Simulation summary

PET-OMAD-S (machine-learned potential) predicts that Zr2SiGe3N8 (space group Cm) (remark: without LO-TO splitting) has a highest zone-center phonon frequency of 882 cm⁻¹.
EAM (force field) predicts that Cu5Ni4Pt (space group P4/mmm) (remark: doubtful: it relaxed to a cell whose proportions differ from the given one's by over 8%; without LO-TO splitting) has a highest zone-center phonon frequency of 259 cm⁻¹.
SevenNet-0 (machine-learned potential) predicts that Zr2TiSiO8 (space group I-4) (remark: without LO-TO splitting) has a highest zone-center phonon frequency of 807 cm⁻¹.
PBEsol gives rhombohedral GeSe (remark: without LO-TO splitting) a highest zone-center phonon frequency of 123 cm⁻¹. In experiments on GeSe (gamma, hexagonal layered, P63mc), the highest zone-centre phonon is 269 cm⁻¹ (Raman spectroscopy).
CHGNet 0.3.0 (machine-learned potential) predicts that Ag2Se (space group Pn-3m) (remark: without LO-TO splitting) has a highest zone-center phonon frequency of 240 cm⁻¹.
MACE-MPA-0 (machine-learned potential) predicts that AgRu2Ta (space group Fm-3m) (remark: without LO-TO splitting) has a highest zone-center phonon frequency of 185 cm⁻¹.
rVV10 predicts that Sc2Ge2O5 (space group P-3m1) (remark: without LO-TO splitting) has a highest zone-center phonon frequency of 517 cm⁻¹.
PBE gives TaPb2LaO6 (space group P4/mmm) (remark: without LO-TO splitting) a highest zone-center phonon frequency of 791 cm⁻¹.
PBE predicts that TiSiO4 (space group Cmmm) (+1% biaxial strain in the (001) plane) (remark: without LO-TO splitting) has a highest zone-center phonon frequency of 809 cm⁻¹.
PBE predicts that a sheet of BN (remark: without LO-TO splitting) has a highest zone-center phonon frequency of 1339 cm⁻¹.
PET-OMat-S (machine-learned potential) predicts that Hg2SeTe (space group P3m1) (on the lattice of Cd2SeTe) (remark: without LO-TO splitting) has a highest zone-center phonon frequency of 154 cm⁻¹.
r2SCAN gives SnSi7 (space group Amm2) (-1% biaxial strain in the (001) plane) (remark: without LO-TO splitting) a highest zone-center phonon frequency of 502 cm⁻¹.